Calculations on zinc-blende ZnS (under uniaxial strain of +1% in the [110] direction, other dimensions fixed) with DFT (PBE) yield a minimum optical phonon frequency ω_min at the Γ point (imaginary modes negative) of 253.8 cm^-1, a mean electronic dielectric constant ε∞ of 5.933 and a directionally averaged long-wavelength refractive index of 2.436. Experiment gives unstrained ZnS (sphalerite, F-43m) a refractive index of 2.37 (at 589 nm, mineral). Experiment gives unstrained ZnS (zincblende, F-43m) an electronic permittivity of 5.07.
Calculations on cesium aluminum hydride (CsAlH4) in Pnma, orthorhombic with DFT (PBE) (remark: doubtful) yield a V/N of 20.0 Å³ per atom.
With HSEsol, we obtain for monoclinic GaAlO3 in C2/m (+1.6% uniaxial strain along [100], other dimensions held) a calculated lowest direct bandgap of 5.200 eV. Measurements on GaAlO3 (alloy, R-3c) find a band gap of 6.45 eV (film, XPS energy-loss onset).
Calculations on a free-standing 2D crystal of MoReSe4 (+0.8% in-plane uniaxial strain perpendicular to the shortest lattice vector) with DFT (PBE) yield a workfunction of 4.36 eV.